## AgCuHgSe2SnTe2 [C2, monoclinic]
DFT (r2SCAN) results
mean atomic volume: 29 Å^3/atom

## ZrGeO4 (zirconium orthogermanate) [I41/amd, tetragonal], biaxially strained by +1% in the (001) plane
optPBE-vdW results
mean atomic volume: 12 Å^3/atom
observed: unstrained ZrGeO4 (I41/a): volume 10.41 Å³/atom (diffraction)

## CdHg5Te6 (cadmium mercury telluride) [P3m1, trigonal]
BEEF-vdW results
mean atomic volume: 38 Å^3/atom

## I2LiO6Rb [Pm, monoclinic]
r²SCAN+rVV10 results
mean atomic volume: 19 Å^3/atom